When Th3Ni4Sb4 (space group I-42m) is calculated with r²SCAN, the crystallographic density Dx is 8.75 g cm⁻³, the decomposition energy ΔEd (compound minus competing phases) is 231 meV atom⁻¹ and the cohesive energy is 4.91 eV per atom.
When CI2Na2O2 (space group C2/m) is calculated with GGA-PBE, the calculated band-gap energy is 3.65 eV.
We ran GGA-PBE on samarium orthotantalate (space group I4_1/amd) and found that its average volume per atom is 15.7 Å3/atom.
When CuF6Rb (space group R-3m) is calculated with r²SCAN, the magnetic moment per atom is 0.00 μ_B/atom.
We ran r²SCAN on α-BIBO and found that its modulus of rigidity (G) is 31.7 GPa and its Young's modulus is 79 GPa.
When rhombohedral Ba2BiO6Sb is calculated with GGA-PBE, the average volume per atom is 16.2 Å3/atom. In the lab, Ba2BiO6Sb (R-3) shows a volume of 15.66 Å³/atom (diffraction).
When diboron trioxide (space group Cmcm) (no spin) is calculated with r2SCAN+rVV10, the K0 is 60 GPa. Measurements on B2O3 (amorphous) find a bulk modulus of 13 GPa (adiabatic).
We ran GGA-PBE on Ga2Yb (space group P6_3/mmc) and found that its K0 is 56 GPa.
When As2TeSeS (space group P1) is calculated with r2SCAN+D4, the average volume per atom is 28.7 Å3/atom.
We ran r2SCAN+D4 on BrI3Ti (space group Pc) and found that its magnetic moment per atom is 0.00 μ_B/atom.
When BeSiO3 (space group Cmce) is calculated with G0W0 with the Bethe-Salpeter equation (from r2SCAN), the calculated Eg^opt (G0W0+BSE) is 8.43 eV, the lowest zero-momentum exciton energy EX (G0W0/BSE) is 8.43 eV and the calculated exciton binding energy Eb accounted for in the optical band gap is 0.90 eV.
When Cl4I6O7S2 (space group P1) is calculated with r2SCAN+D4, the average volume per atom is 27.6 Å3/atom.
We ran r²SCAN on KNb(BO3)2 (space group R-3m) and found that its K0 is 72 GPa.
When Ni5O8 (space group R-3m) (element: Li) is calculated with r2SCAN+U, the average Li intercalation voltage is 4.00 V and the interstitial lithium storage capacity is 63 mAh/g.
We ran GGA-PBE on B2Co2RuSc (space group Cmmm) and found that its magnetic moment per atom is 0.00 μ_B/atom.
We ran r²SCAN on O6SrTiY2 (space group P2_1) and found that its ΔEf is -3.58 eV per atom.
We ran r²SCAN on HgNa2S4Sn (space group I-4) and found that its calculated band-gap energy is 2.02 eV.
We ran r2SCAN+D3 on CuGdS2 (space group P2_1/c) and found that its ΔEf is -1.62 eV per atom.
We ran r²SCAN on CuFeO3 (space group Imm2) and found that its crystallographic density Dx is 5.07 g cm⁻³, its decomposition energy ΔEd (compound minus competing phases) is 429 meV atom⁻¹, its cohesive energy is 4.14 eV per atom and its density of states at the Fermi energy is 0.27 per eV per atom.
When Ba3Zr2O7 (space group I4/mmm) is calculated with HSE, the calculated band-gap energy is 4.69 eV.
When Li6FeCl8 (space group Fm-3m) is calculated with r²SCAN, the maximum local magnetic moment is 3.54 μB and the magnetic polarization J is 0.00 T.
When CdZr3 (space group P6_3/mmc) is calculated with r²SCAN, the maximum local magnetic moment is 0.19 μB, the magnetic polarization J is 0.11 T, the absolute spin polarisation at the Fermi level is 20 % and the FM stabilisation energy against the most favourable competing order is 5.1 meV per magnetic atom.
When ordered Cs0.5Rb0.5Br (space group R-3m) is calculated with G0W0 from r2SCAN (with r2SCAN's spin-orbit coupling added), the calculated lowest direct energy gap at the G0W0 level including spin–orbit interaction is 7.14 eV and the calculated difference between the direct and fundamental band gaps (G0W0+SOC) is 0.00 eV.
When In4KPt (space group P4/mmm) is calculated with r²SCAN, the crystallographic density Dx is 6.11 g cm⁻³, the decomposition energy ΔEd (compound minus competing phases) is 170 meV atom⁻¹, the cohesive energy is 2.95 eV per atom and the density of states at the Fermi energy is 0.55 per eV per atom.
We ran r²SCAN on Ge2PRu3Ti3 (space group P-62m) and found that its ΔEf is -0.82 eV per atom.
We ran r2SCAN+rVV10 on Ba3BrO5Tl2 (space group P4/mmm) and found that its ΔEf is -1.97 eV per atom.
When ordered LiBr0.2Cl0.8 (space group R-3m) is calculated with GGA-PBE, the crystallographic density Dx is 2.39 g cm⁻³, the decomposition energy ΔEd (compound minus competing phases) is 33 meV atom⁻¹ and the cohesive energy is 3.30 eV per atom.
We ran r2SCAN+rVV10 on ArNiF4 (space group P21/c) and found that its crystallographic density Dx is 3.17 g cm⁻³, its decomposition energy ΔEd (compound minus competing phases) is 49 meV atom⁻¹, its cohesive energy is 2.72 eV per atom and its density of states at the Fermi energy is 0.38 per eV per atom.
We ran r2SCAN+rVV10 on thallium antimonide (space group Pm-3m) and found that its ΔEf is 0.19 eV per atom.
We ran r2SCAN+rVV10 on AlSeSi (space group R-3m) and found that its decomposition energy for Se(s) loss is 1.71 eV per Se atom and its first-stage gravimetric selenium release capacity is 58.9 %.
When NiPd (space group Fd-3m) is calculated with r²SCAN, the maximum local magnetic moment is 0.95 μB, the magnetic polarization J is 0.51 T, the absolute spin polarisation at the Fermi level is 79 % and the FM stabilisation energy against the most favourable competing order is 52 meV per magnetic atom.
We ran r²SCAN on Cm3NiPd2 (space group Cmcm) and found that its crystallographic density Dx is 12.58 g cm⁻³, its decomposition energy ΔEd (compound minus competing phases) is 7 meV atom⁻¹, its cohesive energy is 4.67 eV per atom and its density of states at the Fermi energy is 0.60 per eV per atom.